Computed values

Compound  Space group  System  Theory  Result  experiment
monoclinic In$_4$Al$_4$P$_3$As$_5$  Cm, #8  -  r2SCAN  lattice constant a 13.60 Å; lattice constant b 4.100 Å; lattice constant c 14.27 Å  -
trigonal Y$_3$AgAl$_3$Ge$_2$  P31m, #157  -  r2SCAN  lattice constant a 7.033 Å; lattice constant c 4.278 Å  -
ScFe2CP  Cmcm  Ti substituting for Sc, 1 in 6  r2SCAN  lattice constant a 3.465 Å; lattice constant b 10.20 Å; lattice constant c 6.451 Å; mean distance from the doped site to its 4 nearest neighbours 2.341 Å; change in volume per atom -0.870 %  -
orthorhombic BaTiO$_3$  -  substitutional Mo on the Ti site (Mo$_{\mathrm{Ti}}$), 1 in 8  r2SCAN  lattice constant a 4.005 Å; lattice constant b 5.686 Å; lattice constant c 5.699 Å; mean distance from the doped site to its 6 nearest neighbours 2.030 Å; change in volume per atom -0.350 %  -
monoclinic BaTiS$_4$  C2/c, #15  -  PBEsol  lattice constant a 6.926 Å; lattice constant b 16.66 Å; lattice constant c 5.586 Å; density 3.245 g/cm³; mean distance to the nearest neighbour 2.319 Å; β of the conventional cell 95.56 °  -
tetragonal Hf$_3$Te$_2$  I4/mmm, #139  substitutional vanadium on the Hf site (10-fold site), 1 in 15  r²SCAN+D3(BJ)  lattice constant a 3.671 Å; lattice constant c 18.09 Å; mean distance from the doped site to its 10 nearest neighbours 3.007 Å; change in volume per atom -1.064 %  -
orthorhombic La$_5$As$_4$S  Fmmm, #69  substitutional Bi on the As site (Bi$_{\mathrm{As}}$) (site 1 of 2), 1 in 12  r2SCAN  lattice constant a 6.182 Å; lattice constant b 6.176 Å; lattice constant c 30.86 Å; mean distance from the doped site to its 6 nearest neighbours 3.168 Å; change in volume per atom 1.707 %  -
BaPt2Zn4  P42/mnm  Pd substituting for Pt, 1 in 8  r2SCAN  lattice constant a 7.941 Å; lattice constant c 4.101 Å; mean distance from the doped site to its 6 nearest neighbours 2.641 Å; change in volume per atom -0.035 %  -
monoclinic BiTe$_2$  C2/m, #12  -  r²SCAN+D3(BJ)  lattice constant a 18.34 Å; lattice constant b 4.425 Å; lattice constant c 13.22 Å; density 7.314 g/cm³; mean distance to the nearest neighbour 2.866 Å; β of the conventional cell 128.2 °  -
cubic ZrFeCo$_4$  F$\bar{4}$3m, #216  -  r2SCAN  lattice constant a 6.738 Å  -
Ni2CuSn  Fm-3m  -  r2SCAN  lattice constant a 5.922 Å; density 9.583 g/cm³; mean distance to the nearest neighbour 2.564 Å; mean distance from Ni to its 8 nearest neighbours 2.564 Å  a = 5.932 Å (diffraction)
tetradymite (Bi$_2$Te$_2$S)  -  substitutional Mg on the Bi site (Mg$_{\mathrm{Bi}}$), 1 in 14  r²SCAN+D3(BJ)  lattice constant a 4.236 Å; lattice constant c 30.07 Å; mean distance from the doped site to its 6 nearest neighbours 2.836 Å; change in volume per atom -2.197 %  -
tetragonal YbOs$_2$Si$_2$  I4/mmm, #139  substitutional Ge on the Si site (Ge$_{\mathrm{Si}}$), 1 in 10  r2SCAN  lattice constant a 4.181 Å; lattice constant c 9.615 Å; mean distance from the doped site to its 5 nearest neighbours 2.464 Å; change in volume per atom 0.572 %  -
orthorhombic Zr$_2$Ni$_2$GaSb  Fdd2, #43  substitutional vanadium on the Zr site, 1 in 8  r2SCAN  lattice constant a 8.452 Å; lattice constant b 8.423 Å; lattice constant c 11.91 Å; mean distance from the doped site to its 10 nearest neighbours 2.754 Å; change in volume per atom -1.875 %  -
monoclinic Bi$_3$SbS$_3$Te$_3$  Cm, #8  -  rVV10  lattice constant a 7.373 Å; lattice constant b 4.258 Å; lattice constant c 19.72 Å  -
triclinic TaMoCo$_3$Al$_7$  P1, #1  substitutional Pb on the Al site (Pb$_{\mathrm{Al}}$) (next to 10 Al, 1 Mo and 1 Ta), 1 in 21  r2SCAN  lattice constant a 4.870 Å; lattice constant b 4.873 Å; lattice constant c 8.837 Å; mean distance from the doped site to its 12 nearest neighbours 2.927 Å; change in volume per atom 2.188 %  -
YTe$_2$  -  slab model of the (100) surface, about 11 Å thick  PBEsol  lattice constant a 4.382 Å; lattice constant b 8.754 Å; mean distance to the nearest neighbour 3.065 Å; height between the outermost atoms 9.666 Å  -
orthorhombic La$_2$Zn$_3$GaGe$_4$  C222, #21  substitutional Ba on the La site (Ba$_{\mathrm{La}}$), 1 in 6  PBEsol  lattice constant a 6.407 Å; lattice constant b 6.403 Å; lattice constant c 9.717 Å; mean distance from the doped site to its 18 nearest neighbours 3.426 Å; change in volume per atom 1.185 %  -
tetragonal NbPt$_5$Pd$_2$  I4/mmm, #139  -  r2SCAN  lattice constant a 3.970 Å; lattice constant c 15.64 Å  -
Mg3HgSe4  P-43m  Sb substituting for Se, 1 in 16  r2SCAN  lattice constant a 6.038 Å; mean distance from the doped site to its 4 nearest neighbours 2.776 Å; change in volume per atom 1.782 %  -
orthorhombic Ru$_2$NiAgAl$_6$  Amm2, #38  -  r2SCAN  lattice constant a 4.419 Å; lattice constant b 4.424 Å; lattice constant c 14.15 Å  -
silver niobium selenide (AgNbSe₃)  Cmcm, #63  -  r2SCAN  lattice constant a 3.545 Å; lattice constant b 14.69 Å; lattice constant c 8.221 Å; density 6.792 g/cm³; mean distance to the nearest neighbour 2.620 Å; mean distance from Se to its 3 nearest neighbours 2.672 Å  -
hexagonal Mg$_3$Rh$_2$NiIn$_3$  P$\bar{6}$2m, #189  -  r2SCAN  lattice constant a 7.575 Å; lattice constant c 3.148 Å  -
hexagonal Ti$_2$Si  P$\bar{6}$2m, #189  -  r2SCAN  lattice constant a 6.866 Å; lattice constant c 3.461 Å; density 4.365 g/cm³; mean distance to the nearest neighbour 2.581 Å; mean distance from Si to its 9 nearest neighbours 2.639 Å  -